Computed values

- ScInO3 (R-3): DFT-PBE (remark: doubtful) directional harmonic mean hole mass ⟨1/mh*⟩⁻¹ 1.868 m0
- ScAlO3 (Cm), titanium on the scandium site (Ti_{Sc}) (4-fold site), 16.7% Ti-doped: DFT-PBE lattice constant a 12.65 angstrom, cell length b 3.110 angstrom, c lattice constant 5.940 angstrom, average of the 4 shortest interatomic distances from the doping site 1.889 angstrom, volume change per atom -1.104 %
- zinc blende CdSe(1 1 0) slab (F-43m), 8.7 Å thin film: hybrid DFT (HSE06) calculated smallest direct gap 2.231 eV [measured: bulk CdSe (sphalerite, F-43m): band gap = 1.7 eV (300 K, direct)]
- C2Si(11-20) slab (P3m1), 5.9 Å thin film: DFT-PBE nearest-neighbor distance averaged over all atoms 1.626 angstrom, film thickness measured between the outermost atomic centers 4.978 angstrom, smallest interatomic separation 1.406 angstrom
- In2TeSe (Pmn21), ultrathin sheet, 1 ML: DFT (LDA) electron affinity (EA) 4.47 eV
- ZnSiN2(11-20) slab (R3m), 7.7 Å thin film: DFT-PBE VBM depth below vacuum 5.52 eV
- wurtzite BP: DFT (r2SCAN) calculated band gap Eg 1.14 eV [measured: BP (zincblende, F-43m): band gap = 2.1 eV (300 K)]
- In4SbAs3 (P-43m): r²SCAN+D4 volume per atom 29.8 Å^3/atom
- CoNiCu (P3m1): DFT-PBEsol DOS within ~0.2 eV of EF 1.041 states/eV per atom, average vF 3.123 10⁵ m/s, spin polarisation near the Fermi level -67.10 %, largest local magnetic moment (spin contribution) 1.688 μB
- chalcopyrite CdGeAs2(1 1 0) slab (I-42d), 4.2 Å thin film: DFT (LDA) VBM depth below vacuum 5.39 eV
- CsAu3S2 (P-3m1): PET-OMat-S (machine-learned potential) volume per atom 33.1 Å^3/atom [measured: volume = 28.11 Å³/atom (diffraction)]
- Zn6S4SeTe (P3m1), neutral interstitial sulfur (S_{i}), relative to the pure elements, supercell of 36 atoms: DFT-PBEsol formation enthalpy 1.56 eV
- Ge3Si13 (Pm), Ga substituting for Si (site 7 of 13), 7.69% Ga: DFT-PBE calculated energy separation between the highest filled and lowest empty states 0.000 eV
- SnTe2 (Pa-3), arsenic on the tellurium site (As_{Te}), 1 out of 16: DFT (LDA) DOS within ~0.4 eV of EF 0.306 states/eV per atom
- MnP2SnSe4S2, sheet: DFT-PBE net magnetic moment μ 0.50 μB/atom
- FeB-type HfSi (Pnma), (100) surface, 6.8 Å film: DFT (r2SCAN) nearest-neighbor distance averaged over all atoms 2.527 angstrom, film thickness measured between the outermost atomic centers 5.194 angstrom, smallest interatomic separation 2.417 angstrom